Calculated properties

compound  space group  case  lab value  method  remark  result
orthorhombic Ru5Nb  Cmmm, orthorhombic  on the lattice of NbNi5  -  PBEsol  without LO-TO splitting  ω_max(Γ) 356 cm-1
In3GaAlP5  R3m  -  -  HSE06  -  calculated direct gap E_g,dir 1.542 eV; directionally averaged hole effective mass (harmonic mean) 0.249 m_e
Bi4Te4I3Cl  Cm  -  -  vdW-DF3-opt1  -  electron band mass 0.25 m_e
BaSr5SSe3Te2  Cm  -  -  r2SCAN  -  directionally averaged hole effective mass (harmonic mean) 0.485 m_e; largest normal-mode wavenumber at the simulation cell's Brillouin-zone center 192.7 cm-1; mixing energy relative to Ba6SSe3Te2 and Sr6SSe3Te2 in the C2/m structure 1.568 meV atom⁻¹
cubic Sn2Pd  Fm-3m, cubic  -3% uniaxial strain along [001]  unstrained Sn2Pd (I41/acd): volume = 21.37 Å³/atom (diffraction)  revTPSS  -  volume per atom 22.2 A^3/atom
trigonal GaIn2P2Sb  P3m1, trigonal  -  -  vdW-DF-cx  -  mean density of states in a window of roughly ±0.2 eV centred on E_F 0.101 states/eV per atom
rhombohedral IrLiSe2  R-3m, rhombohedral  +3% biaxial strain in the (11-20) plane  -  r2SCAN  -  total energy per atom referenced to zero strain 11.69 meV atom⁻¹; mean in-plane normal stress in the tension-positive convention 3.229 GPa
cubic PdIrSi  F-43m, cubic  -  -  SCAN  -  volume per atom 14.5 A^3/atom
orthorhombic Ga3BP4  Amm2, orthorhombic  -  -  HSE06  -  volume per atom 18.0 A^3/atom
orthorhombic ZnBa2O3  Immm, orthorhombic  -  ZnBa2O3 (C2/c): volume = 17.36 Å³/atom (diffraction)  rigid-ion Morse (force field)  -  volume per atom 17.5 A^3/atom
tetragonal ZnAgLiBr4  I-4, tetragonal  -  -  TM  -  volume per atom 27.0 A^3/atom
tetragonal AlPtRuNb  I-4m2, tetragonal  -  -  PBEsol  -  elastic constant C13 187.9 GPa; elastic constant C33 356.4 GPa; elastic constant C44 66.20 GPa; Poisson's ratio (Hill) 0.367
trigonal CdAs2O6  P-31m, trigonal  -  -  MS2  -  calculated direct gap E_g,dir 2.880 eV
cubic InBa2PO6  Fm-3m, cubic  +2.25% biaxial strain in the (001) plane, other dimensions held  -  LDA  doubtful: the gap is so narrow that the bands may be crossed or inverted  calculated band gap 0.04 eV
monoclinic CdCu2GeSSe3  Cm, monoclinic  -  -  r2SCAN  -  shortest center-to-vertex distance in the S coordination polyhedron 2.267 Å; distance from sulfur to the furthest atom in its first coordination sphere 2.571 Å
L12 Cu3Pd  Pm-3m, cubic  at 3 GPa  -  EAM (force field)  -  min. optical phonon freq. at Γ (imag. as negative) 148.6 cm-1
monoclinic KAsF4  C2, monoclinic  -0.75% biaxial strain in the (001) plane  -  HISS  -  calculated band gap 7.04 eV
tetragonal ZnCdMg2S4  P-42m, tetragonal  -  -  LDA  -  one-third of the trace of the high-frequency dielectric tensor 5.159; polarization-averaged long-wavelength refractive index 2.271; birefringence Δn (n_e − n_o) -0.035
orthorhombic B4Se4ClF3  Amm2, orthorhombic  -  -  LDA  -  volume per atom 20.5 A^3/atom
monoclinic SnInBr3  C2/m, monoclinic  -  -  BEEF-vdW  -  volume per atom 39.1 A^3/atom
orthorhombic ZrSc2N2  Immm, orthorhombic  -  -  PBEsol  -  volume per atom 13.8 A^3/atom
trigonal Bi2Mn2Eu  P-3m1, trigonal  -  -  r2SCAN  not the ground state  volume per atom 29.9 A^3/atom
rhombohedral Zn5Cd2Te7  R3m, rhombohedral  -  -  r²SCAN+D3(BJ)-ATM  -  directionally averaged hole effective mass (harmonic mean) 0.309 m_e
dolomite-type BaB2SnO6  -  -  -  r2SCAN  -  volume per atom 12.9 A^3/atom